DFT results

YPdGe (Imm2) was studied in DFT (r2SCAN), where its bulk modulus B equals 108 GPa.
Within r2SCAN+rVV10, ZrW₂O₇ (C2/c) is found to have a mean atomic volume of 12.0 Å^3/atom.
Within r2SCAN+rVV10, Cu3AlP2 (P3m1) is found to have a crystallographic density D_x of 5.05 g/cm^3, an energy relative to competing phases of 33 meV atom⁻¹, a cohesive energy of the solid of 4.14 eV/atom and a density of states at the Fermi level of 0.23 per eV per atom.
Within r2SCAN+rVV10, GeAs₂S₅ (P-1) is found to have a formation energy from the elements of -0.21 eV/atom.
Within DFT (r2SCAN), YIrO₄ (Pc) is found to have a magnetic moment per atom of 0.00 μB per atom.
Within DFT (r2SCAN), ZnBe₅N₄ (Pmmn) is found to have a computed band-gap energy of 2.31 eV.
Within DFT (r2SCAN), Zr₂Be₂SiB (P-62m) is found to have a formation energy from the elements of -0.70 eV/atom.
La₂NbO₅ (C2/m) (spin-paired calculation) was studied in DFT (r2SCAN), where its crystallographic density D_x equals 6.00 g/cm^3, its cohesive energy of the solid equals 6.98 eV/atom and its density of states at the Fermi level equals 0.103 per eV per atom.
Al2IrO6 (P-31m) was studied in hybrid DFT (HSE06), where its computed band-gap energy equals 1.63 eV.
HfO₂ (P2₁/m) was studied in r2SCAN+U, where its mean atomic volume equals 11.6 Å^3/atom. As measured, HfO2 (P21/c) has a volume of 11.53 Å³/atom (diffraction).
The (110) surface of LiBe4In4Al5Si6N20 (Pc) was studied in DFT (r2SCAN) (remark: may be polar), where its γ_surf equals 2.07 J/m².
Ge₂Sb (R-3m) was studied in DFT (r2SCAN), where its bulk modulus B equals 26 GPa.
Within DFT (PBEsol), Mn2B5 (C2/m) is found to have a crystallographic density D_x of 5.24 g/cm^3, an energy relative to competing phases of 17 meV atom⁻¹ and a density of states at the Fermi level of 0.25 per eV per atom.
Within DFT (r2SCAN), the (110) surface plane of Cs₄Au₄InBi (I-4) (remark: perhaps lowered by a distortion) is found to have a γ_surf of 0.23 J/m².
Within r2SCAN+rVV10, K₃Mg₃Al₅Ir₄O₂₄ (P312) (remark: the magnetic order is undecided) is found to have a maximum local moment m_max of 1.15 Bohr magnetons and a magnetization of 0.00 T.
Within r2SCAN+rVV10, In₄As₂S₃ (P3m1) is found to have a crystallographic density D_x of 5.01 g/cm^3, an energy relative to competing phases of 97 meV atom⁻¹, a cohesive energy of the solid of 3.37 eV/atom and a density of states at the Fermi level of 0.09 per eV per atom.
Within a photovoltaic cell's simulation (drift-diffusion, with HSE06's gap and AMSET on r2SCAN's bands), Zn8Se7S (F-43m) (light: 520, lifetime: 1, gap: HSE06, bands: semilocal) is found to have a power conversion efficiency under 520 nm laser illumination of 62.2 %, an open-circuit voltage (V_OC) at a laser wavelength of 520 nm of 1.82 V, a zero-bias spectral responsivity (SR) at a laser wavelength of 520 nm of 403 mA/W and a FF (laser, λ = 520 nm) of 85 %.
The (111) surface of MnTc3O8 (P2) was studied in DFT (r2SCAN), where its γ_surf equals 1.31 J/m².
CoAlS₃ (Pnma) was studied in the RPA on formation and cohesion (on r2SCAN's orbitals), where its atomisation energy per atom within the random phase approximation (RPA) equals 3.96 eV/atom.
Within DFT (r2SCAN), Y₂Ti₂Si₃ (Cmcm) (remark: the magnetic order is undecided) is found to have a magnetic moment per atom of 0.00 μB per atom.
Within DFT (r2SCAN), the (210) surface plane of NbV₂Ga (Fm-3m) is found to have a γ_surf of 2.54 J/m².
Within r2SCAN+rVV10, SnIrO₄ (P2/c) is found to have a maximum local moment m_max of 0.40 Bohr magnetons, a magnetization of 0.00 T and an energetic preference for ferromagnetism over the lowest-lying alternative ordering of -20 meV per magnetic atom.
Mn₃CoP₃ (Cmc2₁) was studied in r2SCAN+rVV10, where its magnetic moment per atom equals 0.00 μB per atom.
The (10-11) surface plane of Sc₃Ru₄Zn₅ (P-3m1) was studied in DFT (r2SCAN), where its γ_surf equals 1.61 J/m².
Within hybrid DFT (HSE06), NaOsSiO₅ (C2/c) is found to have a computed E_g (direct) of 2.43 eV.
Within DFT (r2SCAN), Ti₂Mo₃Al₅ (Cm) is found to have a formation energy from the elements of -0.34 eV/atom.
Ni2WAl (Pm-3m) was studied in DFT (r2SCAN), where its mean atomic volume equals 12.5 Å^3/atom.
CsRb₂In₆ (P4/mmm) was studied in DFT (r2SCAN), where its crystallographic density D_x equals 4.21 g/cm^3, its energy relative to competing phases equals 49 meV atom⁻¹, its cohesive energy of the solid equals 2.07 eV/atom and its density of states at the Fermi level equals 0.20 per eV per atom.
TaCrC (Cm) was studied in DFT (r2SCAN), where its crystallographic density D_x equals 10.66 g/cm^3, its energy relative to competing phases equals 197 meV atom⁻¹, its cohesive energy of the solid equals 6.61 eV/atom and its density of states at the Fermi level equals 0.32 per eV per atom.
MgGa₂MoS₆ (C2/c) was studied in DFT (r2SCAN), where its crystallographic density D_x equals 3.68 g/cm^3 and its cohesive energy of the solid equals 3.94 eV/atom.
β-Ta₂N (spin-paired calculation) was studied in DFT (r2SCAN), where its formation energy from the elements equals -1.03 eV/atom. Measurements on Ta2N (P-31m) find a formation enthalpy of -270.7 kJ/mol, or -0.9352 eV/atom (298.15 K, combustion bomb calorimetry).
Within DFT (PBEsol), the (22-1) surface plane of LiCa₆Ni₅N₆ (P2/m) is found to have a γ_surf of 1.25 J/m².